DFT (PBEsol) run on Cd₃Se₂Te (P3̄m1, no. 164) finished: cell volume per atom = 24 Å^3/atom
PET-OMAD-S (machine-learned potential) run on delta-AuSn finished: cell volume per atom = 22 Å^3/atom [lab value: volume = 22.35 Å³/atom (diffraction)]
SCAN run on θ-tantalum mononitride finished: E_form = -1.3 eV/atom [lab value: TaN (phase not stated): formation enthalpy = -58.2 kcal/mol, or -1.26 eV/atom (298 K)]
DFT (PBEsol) run on ordered Cs₀.₅Na₀.₅I (P4/mmm, no. 123) finished: calculated density = 3.613 g/cm3, average distance from each atom to its closest neighbor = 3.608 Å, average bond length from Na to its 6 closest atoms = 3.611 Å, average bond length from Cs to its 6 closest atoms = 3.611 Å
GW (G0W0 from PBE) run on Ga₂YN₃ (P3m1, no. 156) finished: calculated minimum vertical band gap = 2.254 eV
PET-OMAD-S (machine-learned potential) run on NbO (Pm-3m), at 1.5 GPa (remark: without LO-TO splitting) finished: ω_max(Γ) = 489 cm-1
DFT (PBEsol) run on YHg (Pm3̄m, no. 221), fixed YZn cell finished: average distance from each atom to its closest neighbor = 3.050 Å, mean distance d_avg of the 8 nearest atoms from the Hg site = 3.050 Å
DFT (PBEsol) run on ScMg (Pm3̄m, no. 221), fixed ScAg cell finished: bulk resistivity at room temperature = 28 μΩ-cm
WC run on Ga₃P₂Sb (I4̄m2, no. 119) finished: direction-averaged hole mass mh (harmonic mean) = 0.116 m_0
DFT (PBEsol) run on AlB2-type vanadium diboride (P6/mmm, no. 191), under an applied pressure of 15 GPa finished: calculated energy gap = 0.0 eV [lab value: VB2 (P6/mmm) at ambient pressure: band gap = 0 eV (a metal, no gap)]
DFT (PBEsol) run on NbRuRhGa (P4mm) finished: E_form = -0.5 eV/atom
revPBE+D3(BJ) run on hawleyite (cadmium(II) sulfide) finished: E_form = -0.7 eV/atom [lab value: formation enthalpy = -148 kJ/mol (give or take 0.022, at 298 K, by oxide melt solution calorimetry)]